| formula | symmetry | method | remark | result | measured |
|---|---|---|---|---|---|
| ilmenite-type CaO3Sn | - | hybrid DFT (HSE06) | - | computed direct gap Eg^dir 5.08 eV | - |
| CsScTe2 | #166 | hybrid DFT (HSE06) | - | computed direct gap Eg^dir 2.22 eV; computed Eg^SOC 1.29 eV; crystal density 4.99 g cm⁻³; energy above the convex hull of competing phases -13 meV/atom | - |
| MgMo2O7 | #14 | hybrid DFT (HSE06) | - | computed direct gap Eg^dir 5.11 eV | - |
| AsNdOZn | #129 | hybrid DFT (HSE06) | 4f levels left out | computed direct gap Eg^dir 1.64 eV; computed Eg^SOC 1.53 eV | optical gap 1.9 eV (roughly, at an unstated temperature, by optical measurement), band gap 1.9 eV (optical) |
| AlF6Rh | #74 | hybrid DFT (HSE06) | - | computed direct gap Eg^dir 3.74 eV | - |
| Ge4TeSe3 | R3m | hybrid DFT (HSE06) | - | computed direct gap Eg^dir 0.37 eV | - |
| Be4N4Th | #97 | DFT (r2SCAN) | - | computed direct gap Eg^dir 2.00 eV | - |
| MgO6Sr2Te | #87 | hybrid DFT (HSE06) | - | computed direct gap Eg^dir 4.58 eV | - |
| BaCN13Si8Y3 | #143 | r²SCAN0 | - | computed direct gap Eg^dir 5.32 eV; computed Eg^SOC 5.30 eV; crystal density 4.50 g cm⁻³; energy above the convex hull of competing phases 14 meV/atom | - |
| HgK2Te | #225 | hybrid DFT (HSE06) | - | computed direct gap Eg^dir 2.38 eV | - |
| Cs2MgS2Se2Sn | #113 | r²SCAN+rVV10 | - | computed direct gap Eg^dir 2.53 eV | - |
| Al2MnO5 | #9 | hybrid DFT (HSE06) | - | computed direct gap Eg^dir 3.13 eV | - |